Simulation summary

C<sub>3</sub>H<sub>9</sub>ISn [P2<sub>1</sub>/m, no. 11], at 3 gigapascals
functional: PBEsol+D3
theoretical min. direct gap: 3.374 eV

Hf<sub>8</sub>Cr [I4/mmm, no. 139], cell parameters taken from Nb<sub>8</sub>Cr
functional: DFT (r2SCAN)
mean nearest-neighbour distance: 2.742 angstrom
Hf-site bond distance averaged over the first neighbor shell: 2.945 angstrom

Ti<sub>2</sub>N<sub>2</sub>Se [P6<sub>3</sub>/mmc, no. 194]
functional: SevenNet-l3i5 (machine-learned potential)
remark: without LO-TO splitting
highest Γ-point phonon frequency: 565 cm^-1

MnN (manganese mononitride) [I4/mmm, no. 139], (001) plane strained biaxially by +2%, remaining dimensions unchanged
functional: DFT (r2SCAN)
density of states within about 0.4 eV of the Fermi energy: 0.295 states/eV per atom
maximum spin magnetic moment on a single atom: 3.527 μB
orbital moment m<sub>orb</sub> of the most strongly magnetic element: -0.006 μB
E(ε) − E(0): 10.58 meV atom⁻¹
mean in-plane stress σ<sub>∥</sub> (positive = tensile): 8.448 GPa
experiment: unstrained MnN (θ, tetragonally distorted rocksalt, I4/mmm): ordered moment 3.3 μB (for Mn, 298 K, neutron powder diffraction)

TaW3C2N2 [Cm], -1.6% uniaxial strain along [001]
functional: DFT (r2SCAN)
atomic volume: 10.4 Å³ per atom

TaPd6Al [P4/mmm]
functional: EAM (force field)
bulk modulus: 150 GPa

V3Cr3Ge2 [Pmm2]
functional: SOGGA
remark: doubtful: it includes the strain energy of another functional's geometry
E<sub>f</sub>: -0.37 eV per atom

CrFeH [Pmma, no. 51]
functional: PBEsol+DMFT
maximum long-time d-shell magnetic moment in the paramagnetic phase: 0.273 μB
maximum short-time (τ = 0) d-shell moment: 1.982 μB
mass enhancement factor: 1.415

ZrCuGe<sub>2</sub> [P4/nmm, no. 129]
functional: hybrid DFT (HSE06)
theoretical band gap: 0.00 eV

Mn<sub>2</sub>Ga<sub>2</sub>S<sub>5</sub> [P-3m1, no. 164], moments aligned ferromagnetically
functional: r²SCAN-L
magnetic moment: 1.11 μ_B/atom

Ga2Te5 [I4/m], +3% uniaxial strain along [100]
functional: DFT (PBEsol)
remark: doubtful
hole effective mass m<sub>h</sub>* harmonically averaged over directions: 0.414 m₀

CsUZrTe<sub>5</sub> [Pmma, no. 51], +2.25% shear, axes [001] and [010]
functional: PBEsol+SOC
density of states within about 0.4 eV of the Fermi energy: 0.832 states/eV per atom
maximum spin magnetic moment on a single atom: 1.439 μB
largest orbital moment magnitude on any atom: 2.140 μB

wurtzite-derived Mg<sub>2</sub>PN<sub>3</sub>, (100) biaxial strain, ε = +2.4%
functional: hybrid DFT (HSE06)
remark: doubtful: two programs disagree under PBEsol
E(ε) − E(0): 11.51 meV atom⁻¹

Ge<sub>2</sub>Bi<sub>2</sub>Se<sub>5</sub> [Cm, no. 8]
functional: DFT (r2SCAN)
hole effective mass m<sub>h</sub>* harmonically averaged over directions: 0.383 m₀

CsRb<sub>2</sub>ReO<sub>4</sub> [P-42c, no. 112]
functional: SevenNet-0 (machine-learned potential)
atomic volume: 23.4 Å³ per atom

C<sub>5</sub>H<sub>5</sub>BrClN [Pca2<sub>1</sub>, no. 29]
functional: rVV10
average electron effective mass: 3.42 m₀

Sc<sub>2</sub>TiP<sub>3</sub> [P-3m1, no. 164]
functional: DFT (r2SCAN)
theoretical band gap: 0.00 eV

Sc<sub>5</sub>HfLi<sub>4</sub> [P4/mmm, no. 123], cell parameters taken from Sc<sub>5</sub>HfCu<sub>4</sub>
functional: hybrid DFT (HSE06)
density of states within about 0.2 eV of the Fermi energy: 0.910 states/eV per atom

Bi<sub>2</sub>Sb<sub>2</sub>Se<sub>3</sub>Te<sub>3</sub> [Imm2, no. 44]
functional: DFT (r2SCAN)
atomic volume: 30.3 Å³ per atom

YO<sub>2</sub> [I4<sub>1</sub>/amd, no. 141]
functional: DFT (r2SCAN)
density of states within about 0.2 eV of the Fermi energy: 2.103 states/eV per atom
relative energy vs. the C2/m polymorph: 601.6 meV atom⁻¹

PtPd<sub>3</sub>Ga<sub>4</sub> [R3, no. 146]
functional: SevenNet-l3i5 (machine-learned potential)
shear modulus (VRH average): 24.43 GPa
Young's modulus E in the Hill approximation: 68.88 GPa
elastic modulus C<sub>11</sub>: 156.9 GPa
elastic modulus C<sub>12</sub>: 111.6 GPa
elastic modulus C<sub>13</sub>: 107.1 GPa
elastic modulus C<sub>33</sub>: 180.8 GPa

HfIrFeB<sub>2</sub> [I-4m2, no. 119]
functional: MACE-MPA-0 (machine-learned potential)
remark: without LO-TO splitting
highest Γ-point phonon frequency: 487 cm^-1

ZrHfGa<sub>4</sub> [P6/mmm, no. 191]
functional: PET-OMat-S (machine-learned potential)
E<sub>f</sub>: -0.37 eV per atom

SrPb<sub>5</sub>Te<sub>6</sub> [C2/m, no. 12], (001) biaxial strain, ε = -1.5%
functional: revPBE0
theoretical band gap: 2.14 eV

K<sub>2</sub>ZrPoO<sub>6</sub> [Fm-3m, no. 225]
functional: PET-MAD-S 1.6 (machine-learned potential)
atomic volume: 14.1 Å³ per atom

MgZn7O8 [Cm], +0.8% biaxial strain in the (100) plane
functional: DFT (r2SCAN)
length of lattice vector a: 10.41 angstrom
b lattice parameter: 6.541 angstrom
unit-cell parameter c: 7.587 angstrom
mass density: 5.297 g/cm³
mean nearest-neighbour distance: 1.975 angstrom
d<sub>min</sub>(O–first shell): 1.962 angstrom

Lu<sub>2</sub>ScAlO<sub>6</sub> [C2/m, no. 12], uniaxial strain ∥ [010]: +1.5%
functional: hybrid DFT (HSE06)
average electron effective mass: 0.53 m₀

CHN<sub>5</sub>O<sub>3</sub> [Cc, no. 9], uniaxial strain ∥ [001]: -2.4%
functional: rVV10
remark: doubtful
average electron effective mass: 8.57 m₀

Rb<sub>2</sub>Au<sub>2</sub>HfTe<sub>4</sub> [C2/m, no. 12]
functional: DFT (r2SCAN)
mass density: 7.299 g/cm³
mean nearest-neighbour distance: 3.008 angstrom
length of lattice vector a: 16.37 angstrom
b lattice parameter: 4.327 angstrom
unit-cell parameter c: 8.593 angstrom
∠(a, c) of the conventional cell: 110.4 degrees

PdFe [Pm-3m]
functional: DFT (PBEsol)
remark: not the ground state
magnetic moment: 1.69 μ_B/atom
experiment: Fe0.5Pd0.5 (alloy, Fm-3m): saturation moment per atom 1.604 μB

CaPdGa [P2<sub>1</sub>/c, no. 14], (100) biaxial strain, ε = +3%
functional: PET-OMat-S (machine-learned potential)
E(ε) − E(0): 7.318 meV atom⁻¹
mean in-plane stress σ<sub>∥</sub> (positive = tensile): 1.750 GPa

AgAlSiTe<sub>4</sub> [I-4, no. 82], uniaxial strain ∥ [001]: +0.8%
functional: hybrid DFT (HSE06)
theoretical min. direct gap: 2.465 eV
hole effective mass m<sub>h</sub>* harmonically averaged over directions: 0.338 m₀
E(ε) − E(0): 0.173 meV atom⁻¹
uniaxial stress (tension positive): 0.222 GPa